Simulation summary

crystal	symmetry	observed	theory	result
Si3C2Ge	Cm	-	DFT (PBEsol)	formation energy per atom 0.12 eV atom⁻¹
wurtzite CdTe	P63mc	CdTe (zincblende, F-43m): electron mass 0.1 m_e	SCAN	average electron effective mass 0.08 m₀
HfVO4	R-3m	-	r2SCAN meta-GGA	electronic density of states near the Fermi level (within about 0.2 eV) 0.449 states/eV per atom; spin polarization near the Fermi level 100 %; largest single-site spin moment (m_max) 1.130 μ_B
CsCl	F-43m	CsCl (Pm-3m): volume 34.84 Å³/atom (diffraction)	MS2	V/N 58.3 Å³ per atom